DFT results

Ca<sub>3</sub>PBr<sub>3</sub> [Pm-3m, no. 221] / DFT (PBEsol) / Poisson's ratio (Hill average): 0.235 / longitudinal speed of sound in a polycrystal: 4.735 km/s / transverse speed of sound in a polycrystal: 2.786 km/s / elastic Debye temperature: 303.0 K
Rb<sub>2</sub>NbI<sub>6</sub> [Fm-3m, no. 225] / PET-OMAD-S (machine-learned potential) / Poisson's ratio (Hill average): 0.284 / longitudinal speed of sound in a polycrystal: 2.145 km/s / transverse speed of sound in a polycrystal: 1.179 km/s / elastic Debye temperature: 115.2 K
Mg<sub>2</sub>Pd<sub>6</sub>B [Fm-3m, no. 225] / PET-OMat-S (machine-learned potential) / Poisson's ratio (Hill average): 0.327 / longitudinal speed of sound in a polycrystal: 4.912 km/s / transverse speed of sound in a polycrystal: 2.492 km/s / elastic Debye temperature: 338.0 K
Sc<sub>2</sub>Co<sub>3</sub>Ga [P6<sub>3</sub>/mmc, no. 194] / r2SCAN meta-GGA / Poisson's ratio (Hill average): 0.318 / longitudinal speed of sound in a polycrystal: 5.949 km/s / transverse speed of sound in a polycrystal: 3.070 km/s / elastic Debye temperature: 426.5 K
PbAlO3 [Pm-3m] / HSE06 hybrid DFT / Poisson's ratio (Hill average): 0.299 / longitudinal speed of sound in a polycrystal: 5.867 km/s / transverse speed of sound in a polycrystal: 3.139 km/s / elastic Debye temperature: 477.1 K
Np4S3O [Pm-3m] / DFT (PBEsol) / Poisson's ratio (Hill average): 0.263 / longitudinal speed of sound in a polycrystal: 4.111 km/s / transverse speed of sound in a polycrystal: 2.331 km/s / elastic Debye temperature: 292.1 K
Ba<sub>2</sub>NiSbO<sub>6</sub> [Fm-3m, no. 225] / r2SCAN meta-GGA / Poisson's ratio (Hill average): 0.248 / longitudinal speed of sound in a polycrystal: 6.244 km/s / transverse speed of sound in a polycrystal: 3.615 km/s / elastic Debye temperature: 509.2 K
zinc-blende aluminium antimonide / r2SCAN meta-GGA / Poisson's ratio (Hill average): 0.256 / longitudinal speed of sound in a polycrystal: 4.862 km/s / transverse speed of sound in a polycrystal: 2.784 km/s / elastic Debye temperature: 298.2 K [experimental value: Poisson's ratio 0.268 (isotropic average of measured elastic constants), longitudinal speed of sound 4.85 km/s (298 K), transverse speed of sound 2.84 km/s, Debye temperature 292 K (referred to 0 K)]
In<sub>3</sub>Ti<sub>2</sub>SnO<sub>6</sub> [C2/m, no. 12] / r2SCAN meta-GGA / Poisson's ratio (Hill average): 0.297 / longitudinal speed of sound in a polycrystal: 5.914 km/s / transverse speed of sound in a polycrystal: 3.176 km/s / elastic Debye temperature: 432.1 K
UNiPt<sub>4</sub> [F-43m, no. 216] / MACE-MPA-0 (machine-learned potential) / Poisson's ratio (Hill average): 0.343 / longitudinal speed of sound in a polycrystal: 4.357 km/s / transverse speed of sound in a polycrystal: 2.129 km/s / elastic Debye temperature: 275.1 K
Cu3NiSe4 [P-43m] / MACE-MPA-0 (machine-learned potential) / Poisson's ratio (Hill average): 0.271 / longitudinal speed of sound in a polycrystal: 2.921 km/s / transverse speed of sound in a polycrystal: 1.637 km/s / elastic Debye temperature: 194.5 K
BeZn<sub>3</sub>S<sub>4</sub> [P-43m, no. 215] / PET-MAD-S 1.6 (machine-learned potential) / Poisson's ratio (Hill average): 0.273 / longitudinal speed of sound in a polycrystal: 5.970 km/s / transverse speed of sound in a polycrystal: 3.337 km/s / elastic Debye temperature: 420.6 K
SrPd<sub>4</sub>Ag [F-43m, no. 216] / HSE12s / Poisson's ratio (Hill average): 0.369
delta-vanadium(III) nitride / r2SCAN meta-GGA / Poisson's ratio (Hill average): 0.276 / longitudinal speed of sound in a polycrystal: 9.601 km/s / transverse speed of sound in a polycrystal: 5.338 km/s / elastic Debye temperature: 862.0 K [experimental value: Debye temperature 420 K (B1, calorimetric, computed per mole of metal atoms, not per mole of all atoms, low-temperature specific heat); VN (Fm-3m): Poisson's ratio 0.256 (film, VRH average of measured elastic constants)]
antifluorite diberyllium carbide / r2SCAN meta-GGA / Poisson's ratio (Hill average): 0.078 / longitudinal speed of sound in a polycrystal: 14.65 km/s / transverse speed of sound in a polycrystal: 9.908 km/s / elastic Debye temperature: 1705 K [experimental value: Poisson's ratio 0.1]
Mn<sub>2</sub>Co<sub>3</sub>PtNi<sub>2</sub> [Cmmm, no. 65] / DFT (PBEsol) / Poisson's ratio (Hill average): 0.263 / longitudinal speed of sound in a polycrystal: 5.784 km/s / transverse speed of sound in a polycrystal: 3.280 km/s / elastic Debye temperature: 485.8 K
Mn<sub>2</sub>NbGe [Ama2, no. 40] / r2SCAN meta-GGA / Poisson's ratio (Hill average): 0.310 / longitudinal speed of sound in a polycrystal: 6.397 km/s / transverse speed of sound in a polycrystal: 3.356 km/s / elastic Debye temperature: 474.2 K
Au<sub>6</sub>Cu [I4/mmm, no. 139] / EAM (force field) / Poisson's ratio (Hill average): 0.409 / longitudinal speed of sound in a polycrystal: 3.302 km/s / transverse speed of sound in a polycrystal: 1.296 km/s / elastic Debye temperature: 172.6 K
TiMnIrSn [F-43m, no. 216] / DFT (PBEsol) / Poisson's ratio (Hill average): 0.298 / longitudinal speed of sound in a polycrystal: 5.517 km/s / transverse speed of sound in a polycrystal: 2.959 km/s / elastic Debye temperature: 402.4 K
Mg<sub>3</sub>ZnN [Pm-3m, no. 221] / PET-MAD-S 1.6 (machine-learned potential) / Poisson's ratio (Hill average): 0.226 / longitudinal speed of sound in a polycrystal: 6.556 km/s / transverse speed of sound in a polycrystal: 3.900 km/s / elastic Debye temperature: 519.3 K
Cr3Si-type Nb<sub>3</sub>Rh / r2SCAN meta-GGA / Poisson's ratio (Hill average): 0.308 / longitudinal speed of sound in a polycrystal: 6.053 km/s / transverse speed of sound in a polycrystal: 3.187 km/s / elastic Debye temperature: 412.3 K
platinous sulfide [Fm-3m, no. 225] / BEEF-vdW / Poisson's ratio (Hill average): 0.387 / longitudinal speed of sound in a polycrystal: 3.940 km/s / transverse speed of sound in a polycrystal: 1.691 km/s / elastic Debye temperature: 223.9 K
MgCrAlO<sub>4</sub> [Imma, no. 74] / DFT (PBEsol) / Poisson's ratio (Hill average): 0.366 / longitudinal speed of sound in a polycrystal: 7.956 km/s / transverse speed of sound in a polycrystal: 3.652 km/s / elastic Debye temperature: 572.0 K
NbCoSi [F-43m] / r2SCAN meta-GGA / Poisson's ratio (Hill average): 0.261 / longitudinal speed of sound in a polycrystal: 7.309 km/s / transverse speed of sound in a polycrystal: 4.160 km/s / elastic Debye temperature: 563.1 K